1. ZnMgSiGeO6 (R3): GGA-PBE (remark: doubtful) orientationally averaged effective hole mass (harmonic average) 2.897 m_e
2. baddeleyite-type NbNO (P21/c), (010) surface, 7.5 Å film: GGA-PBEsol electron affinity (EA) 2.27 eV
3. molybdenum phosphide (P3m1), Sb at the P position (SbP), substituted fraction x = 1/18: LDA density of states within about 0.4 eV of the Fermi energy 0.392 states/eV per atom
4. LiMoC2 (R-3m), (11-20) surface, 4.6 Å film: GGA-PBEsol work function Φ 4.76 eV
5. Ti4CdAlC2 (P-6m2), (11-20) surface, 4.6 Å film: GGA-PBEsol density of states within about 0.2 eV of the Fermi energy 0.849 states/eV per atom
6. manganese selenide (R-3m), neutral Se vacancy (VSe), supercell of 28 atoms: GGA-PBE net magnetic moment of the simulation cell (spin only) 0.000 Bohr magnetons, largest atomic spin magnetic moment 4.178 Bohr magnetons
7. ordered Ga0.5Al1.5O3 (R3): HSE06@PBE calculated largest energy gap near the Fermi level 6.664 eV, calculated HOMO-LUMO gap 6.664 eV; vs expt.: Ga0.5Al1.5O3 (alloy, R-3c): band gap 7.88 eV (film, XPS energy-loss onset)
8. HfZr2CN2 (Imm2), (010) surface, 9.2 Å film: GGA-PBE mean nearest-neighbour distance 2.210 Å, slab thickness between the outermost nuclei 6.991 Å, shortest interatomic distance d_min 2.100 Å